At the rev-vdW-DF2 level, CaSbSe2F (space group P4/nmm, No. 129) shows an average volume per atom of 23 Å³/atom. At the HSE level, BaZrPbO5 (barium zirconium lead oxide) (space group C2/c, No. 15) ((100) biaxial strain, ε = +1%) shows an average volume per atom of 17 Å³/atom. According to MACE-MPA-0 (machine-learned potential), Pb3TaHf2O9 (lead tantalum hafnium oxide) (space group P-3m1, No. 164) has an average volume per atom of 14 Å³/atom. According to HSE, Rb2TeCl4Br2 (space group I4/mmm, No. 139) has an average volume per atom of 33 Å³/atom. At the DFT-LDA level, intermetallic AgSn (space group Pm-3m, No. 221) shows an average volume per atom of 20 Å³/atom. At the SCAN+rVV10 level, Zr2Ti2C3N (space group R-3m) shows an average volume per atom of 11 Å³/atom. According to rVV10, C4H3N3 (space group Pc) (at 1.5 GPa) has an average volume per atom of 10 Å³/atom. As measured, C4H3N3 (Pc) at ambient pressure has a volume of 10.74 Å³/atom (158 K, diffraction). At the r²SCAN level, Zr3Ta5N6 (space group C2/m) shows an average volume per atom of 12 Å³/atom. At the TM level, LiNbN2 (lithium niobium nitride) (space group R-3m, No. 166) shows an average volume per atom of 12 Å³/atom. At the r²SCAN level, intermetallic Ti3Mo2Cu (space group P-3m1, No. 164) shows an average volume per atom of 15 Å³/atom. At the GGA-PBEsol level, CaRb2F2I2 (space group I4/mmm, No. 139) shows an average volume per atom of 28 Å³/atom. According to rev-vdW-DF2, HfSnPt2Te8 (hafnium tin platinum telluride) (space group P2/m, No. 10) has an average volume per atom of 28 Å³/atom. At the HSE level, β-MoB (space group Cmcm) (+1.6% uniaxial strain along [010]) shows an average volume per atom of 10 Å³/atom. In experiments on unstrained MoB (I41/amd), the volume is 10.23 Å³/atom (diffraction). At the PET-OMAD-S (machine-learned potential) level, MgCuCl3 (space group R-3) shows an average volume per atom of 21 Å³/atom. At the r²SCAN level, KCdCrBr6 (potassium cadmium chromium bromide) (space group P312, No. 149) ((0001) biaxial strain, ε = +1%) shows an average volume per atom of 33 Å³/atom. At the GGA-PBEsol level, Sr2HfPtO6 (strontium hafnium platinum oxide) (space group C2/m, No. 12) (at p = 10 GPa) shows an average volume per atom of 12 Å³/atom.